First-principles data

[SevenNet-0 (machine-learned potential)] ordered Sn0.5Ge0.25Si0.25O2 in Cmm2 (remark: without LO-TO splitting): highest phonon wavenumber at q = 0 (without LO–TO splitting) = 793 cm^-1
[PBE+U] Fe3Li4O8W in R-3m: formation energy = -2.0 eV per atom
[SevenNet-0 (machine-learned potential)] HfO4Ta in P4/mmm: compression modulus = 256 GPa
[PET-OMat-S (machine-learned potential)] Al2As3In4Sb3 in P3m1, uniaxial [11-20] strain of +0.8%: average volume per atom = 31 Å³ per atom
[PBE] wurtzite lithium bromide: lowest optical phonon frequency at Γ (imaginary shown as negative) = 45.70 cm^-1, orientationally averaged electronic relative permittivity εr,∞ = 2.745, mean long-wavelength refractive index = 1.657, optical birefringence (extraordinary minus ordinary) = 0.012 [measured: LiBr (Fm-3m): electronic permittivity 3.2 (table mostly at 300 K), refractive index 1.784 (at 589.3 nm)]
[r2SCAN] rutile nickel difluoride in P42/mnm, -1.6% biaxial strain parallel to (001): directional harmonic mean hole mass ⟨1/mh*⟩⁻¹ = 5.849 mₑ, largest single-site spin moment (m_max) = 1.698 μB, strain-induced change in total energy = 3.317 meV/atom, ⟨σ∥⟩ (tension positive) = -3.061 GPa [measured: unstrained NiF2 (rutile, P42/mnm): ordered moment 2 μB (for Ni)]
[PBE+SOC] MoReS2Se2, ultrathin sheet, +1.5% in-plane uniaxial strain perpendicular to the shortest lattice vector: DOS within ~0.2 eV of EF = 0.466 states/eV per atom
[rSCAN] CdMnTe2 in Cm, +0.75% shear strain between [100] and [010]: computed band-gap energy = 1.6 eV [measured: unstrained CdMnTe2 (alloy, F-43m): band gap 2.2 eV (293 K, optical absorption edge)]
[PBE+D3(BJ)] Mo2SSe2Te in P3m1, +1.6% biaxial strain in the (0001) plane: out-of-plane strain ε⊥ for the (0001) orientation = -0.634 %
[rev-vdW-DF2] GeSb2Se4, ultrathin sheet, ε_biax = +2.4% in plane: avg. NN distance rNN = 2.805 Å, thickness between the outermost atoms = 10.27 Å, shortest Ge–neighbor distance in the first coordination shell = 2.667 Å, distance from Ge to its farthest first-shell neighbor = 2.667 Å
[PBE+D3(BJ)] 2H-SSeW in P63mc, shear strain of +1.5% between the [1-100] and [11-20] directions: static relative permittivity = 13
[PBEsol] GeLi8O6 in P63cm, uniaxial [1-100] strain of -1%: average electron effective mass = 0.61 mₑ